We ran an estimate of Ce³⁺'s light (PBEsol ΔSCF and a learned potential's force constants) on Sr3GeO5 (space group I4cm) and found that its Ce(III) luminescence Stokes shift (est.) is 0.31 eV and its estimated bandwidth of each component of the Ce³⁺ emission doublet at 300 K is 226 meV.
We ran an estimate of Ce³⁺'s light (r2SCAN+U ΔSCF and a learned potential's force constants) on monoclinic Gd2GeB2O8 (space group P21/c, monoclinic) and found that its Ce(III) luminescence Stokes shift (est.) is 0.56 eV and its estimated bandwidth of each component of the Ce³⁺ emission doublet at 300 K is 301 meV.
When Lu4Hf3O12 (space group P-1) (site: Lu3) is calculated with an estimate of Ce³⁺'s light (PBEsol ΔSCF and a learned potential's force constants), the Ce(III) luminescence Stokes shift (est.) is 0.24 eV and the estimated bandwidth of each component of the Ce³⁺ emission doublet at 300 K is 208 meV.
We ran an estimate of Ce³⁺'s light (r2SCAN+U ΔSCF and a learned potential's force constants) on monoclinic Y2Si4CN6 (space group P21/c, monoclinic) and found that its Ce(III) luminescence Stokes shift (est.) is 0.32 eV and its estimated bandwidth of each component of the Ce³⁺ emission doublet at 300 K is 239 meV.